Simulation summary

We ran r2SCAN on tetragonal AgCuIn2S4 in I-4 and found that its theoretical Eg (direct) is 0.44 eV.
When triclinic GeLiTe2 in P-1 is calculated with r2SCAN, the theoretical Eg (direct) is 0.86 eV.
When rhombohedral In3Li3Ni4SnZr4 in R3m is calculated with HSE06, the theoretical Eg (direct) is 0.78 eV, the density ρ is 7.35 g cm⁻³ and the decomposition energy ΔEd (compound minus competing phases) is 10 meV atom⁻¹.
We ran HSE06 on Mg6Cd2SeS7 in P-4m2 and found that its theoretical Eg (direct) is 2.82 eV.
We ran HSE06 on monoclinic MgSb4Zn3 in P21 and found that its theoretical Eg (direct) is 1.10 eV.
When monoclinic CdP4Zn in C2 is calculated with HSEsol, the theoretical Eg (direct) is 2.34 eV, the theoretical SOC-corrected band gap is 1.96 eV, the density ρ is 3.87 g cm⁻³ and the decomposition energy ΔEd (compound minus competing phases) is 45 meV atom⁻¹.
We ran HSE06 on InCl2F in Immm and found that its theoretical Eg (direct) is 5.04 eV.
We ran r2SCAN+rVV10 on rhombohedral AlHgSbTe in R3m and found that its theoretical Eg (direct) is 0.59 eV.
We ran HSE06 on trigonal GeSb2Te4 and found that its theoretical Eg (direct) is 0.61 eV.
We ran HSE06 on trigonal AlHSeSi in P-3m1 and found that its theoretical Eg (direct) is 2.57 eV.
When α-C3Mg2 is calculated with r2SCANh, the theoretical Eg (direct) is 3.57 eV, the density ρ is 2.25 g cm⁻³ and the decomposition energy ΔEd (compound minus competing phases) is 67 meV atom⁻¹. Experimentally, it has a density of 2.21 g/cm³ (X-ray density).
When monoclinic LaO6RhSrTi in P21 is calculated with revTPSS, the theoretical Eg (direct) is 1.39 eV.
When cubic O2Ti in Pn-3m is calculated with HSE06, the theoretical Eg (direct) is 4.49 eV. When O2Ti (anatase, I41/amd) is measured, the smallest direct gap is 3.98 eV (experiment quoted from earlier work).
When triclinic CoNiO3 in P-1 is calculated with r2SCAN+U, the theoretical Eg (direct) is 1.06 eV.
When rhombohedral Na9O18RhSi6 in R3 is calculated with HSE06, the theoretical Eg (direct) is 2.50 eV and the theoretical SOC-corrected band gap is 2.51 eV.
We ran r2SCANh on monoclinic SeTe2 in P2/c and found that its theoretical Eg (direct) is 1.56 eV, its density ρ is 5.07 g cm⁻³ and its decomposition energy ΔEd (compound minus competing phases) is 31 meV atom⁻¹.
We ran HSE06 on tetragonal Cu2S and found that its theoretical Eg (direct) is 1.89 eV. When Cu2S (γ (chalcocite), P21/c) is measured, the smallest direct gap is 1.7 eV (film, 300 K, transmission and reflection).
We ran r2SCANh on monoclinic O9Pb3W2 in C2 and found that its theoretical Eg (direct) is 4.17 eV, its theoretical SOC-corrected band gap is 3.69 eV, its density ρ is 9.29 g cm⁻³ and its decomposition energy ΔEd (compound minus competing phases) is 36 meV atom⁻¹.
We ran r2SCAN+rVV10 on TaO2 in C2/m and found that its theoretical Eg (direct) is 0.30 eV. Measurements on TaO2 (P42/mnm) find a band gap of 0.3 eV (film, spectroscopic ellipsometry).
When InAsS3 in Cmc21 is calculated with HSE06, the theoretical Eg (direct) is 2.06 eV.
We ran HSE06 on cubic O6ScY3 in Ia-3 and found that its theoretical Eg (direct) is 5.40 eV, its theoretical SOC-corrected band gap is 5.39 eV, its density ρ is 4.81 g cm⁻³ and its decomposition energy ΔEd (compound minus competing phases) is 28 meV atom⁻¹.
When monoclinic NaO14Si4TaW in Pc is calculated with HSE06, the theoretical Eg (direct) is 4.43 eV.
When trigonal CdKMgPrS4 in P3m1 is calculated with HSE06 (remark: 4f levels left out), the theoretical Eg (direct) is 3.18 eV and the theoretical SOC-corrected band gap is 3.12 eV.
When calcite-type TiBO3 in R-3c is calculated with HSE06, the theoretical Eg (direct) is 2.71 eV.
We ran optB86b-vdW on trigonal S6SiW2 in P-3m1 and found that its theoretical Eg (direct) is 1.69 eV.
We ran HSE06 on orthorhombic Cs3O4V in Pnma and found that its theoretical Eg (direct) is 5.24 eV, its density ρ is 4.46 g cm⁻³ and its decomposition energy ΔEd (compound minus competing phases) is -138 meV atom⁻¹.
When rhombohedral Bi2PbTe4 in R-3m is calculated with HSE06+D3, the theoretical Eg (direct) is 0.77 eV, the density ρ is 8.29 g cm⁻³ and the decomposition energy ΔEd (compound minus competing phases) is 2 meV atom⁻¹. As measured, it has a density of 7.93 g/cm³ (trigonal, X-ray density).
We ran HSE06 on orthorhombic PtSSi in Pca21 and found that its theoretical Eg (direct) is 2.41 eV, its density ρ is 8.79 g cm⁻³ and its decomposition energy ΔEd (compound minus competing phases) is -53 meV atom⁻¹.
We ran HSE06 on MgCd4Se5 in I-4 and found that its theoretical Eg (direct) is 1.94 eV.
We ran HSE06 on rhombohedral CdMgSe4 in R-3 and found that its theoretical Eg (direct) is 2.27 eV.
We ran HSE06+D3 on AgBiO2 in Pca21 and found that its theoretical Eg (direct) is 2.13 eV, its density ρ is 9.14 g cm⁻³ and its decomposition energy ΔEd (compound minus competing phases) is 65 meV atom⁻¹.
When TlCu2SbS4 in C2221 is calculated with HSE06, the theoretical Eg (direct) is 1.18 eV, the theoretical SOC-corrected band gap is 1.08 eV, the density ρ is 5.45 g cm⁻³ and the decomposition energy ΔEd (compound minus competing phases) is 26 meV atom⁻¹.